{"formula": "In4Pd3Ni", "sg": "No. 229", "xc": "PET-OMAD-S (machine-learned potential)", "atomic volume [A^3/atom]": 16.7}
{"formula": "ordered Sn0.25Si0.25Ge0.5", "sg": "No. 42", "case": "under biaxial strain of +4.5% in the (010) plane", "xc": "SOGGA", "atomic volume [A^3/atom]": 26.8}
{"formula": "Zn2AgNiSr", "sg": "No. 63", "xc": "LDA", "atomic volume [A^3/atom]": 18.2}
{"formula": "CuAgK2Te2", "sg": "No. 187", "xc": "PBEsol", "atomic volume [A^3/atom]": 29.6}
{"formula": "TaTiMo3", "sg": "I4mm", "xc": "PBEsol", "atomic volume [A^3/atom]": 15.7}
{"formula": "Ca2PF", "sg": "No. 59", "xc": "r²SCAN+D4", "atomic volume [A^3/atom]": 21.0}
{"formula": "PdSrO3", "sg": "No. 186", "xc": "PET-MAD-S 1.6 (machine-learned potential)", "atomic volume [A^3/atom]": 13.8}
{"formula": "AgZnPO4", "sg": "I-4", "experimental value": "AgZnPO4 (P21/c): volume = 14.08 Å³/atom (296 K, diffraction)", "xc": "r²SCAN", "atomic volume [A^3/atom]": 13.5}
{"formula": "Ba4As", "sg": "No. 221", "xc": "LDA", "atomic volume [A^3/atom]": 51.0}
{"formula": "Ti4N4At3Br", "sg": "No. 42", "xc": "r²SCAN+D3(BJ)", "atomic volume [A^3/atom]": 21.1}
{"formula": "L10 iron platinum", "case": "at p = 3 GPa", "experimental value": "FePt (P4/mmm) at ambient pressure: volume = 13.70 Å³/atom (diffraction)", "xc": "LDA", "atomic volume [A^3/atom]": 12.9}
{"formula": "WNb2TiN4", "sg": "No. 25", "xc": "HISS", "atomic volume [A^3/atom]": 9.9}
{"formula": "LiMgTe2", "sg": "No. 38", "xc": "HSE06", "atomic volume [A^3/atom]": 28.0}
{"formula": "CdMg4SSe4", "sg": "No. 44", "xc": "PBEsol", "atomic volume [A^3/atom]": 25.8}
{"formula": "Ga2InYN4", "sg": "No. 82", "xc": "optB88-vdW", "atomic volume [A^3/atom]": 14.4}
{"formula": "InSn", "sg": "P4/mmm", "case": "+1% uniaxial strain along [100]", "xc": "PBEsol", "remark": "doubtful: the k-mesh, or the interpolation on it, may be too coarse", "atomic volume [A^3/atom]": 26.2}
{"formula": "Au2Bi2O2SSe", "sg": "P4mm", "xc": "rVV10", "atomic volume [A^3/atom]": 19.4}
{"formula": "silicon monophosphide (SiP)", "sg": "No. 160", "experimental value": "SiP (Cmc21): volume = 20.64 Å³/atom (293 K, diffraction)", "xc": "rev-vdW-DF2", "atomic volume [A^3/atom]": 20.5}
{"formula": "MoRuCoSi3", "sg": "Pmm2", "xc": "HISS", "atomic volume [A^3/atom]": 14.2}
{"formula": "ZnNi2IrB", "sg": "No. 123", "xc": "r²SCAN", "atomic volume [A^3/atom]": 11.6}
{"formula": "Zn2CdSeTe2", "sg": "No. 156", "xc": "PET-MAD-S 1.6 (machine-learned potential)", "atomic volume [A^3/atom]": 28.6}
{"formula": "SrNi2In2", "sg": "I4/mmm", "xc": "HSE06", "atomic volume [A^3/atom]": 21.0}
{"formula": "Al2Cu4TiSc", "sg": "No. 123", "xc": "HSE06", "atomic volume [A^3/atom]": 14.2}
{"formula": "Cs2RbBi3Te2SSe3", "sg": "P1", "xc": "PBEsol", "atomic volume [A^3/atom]": 34.1}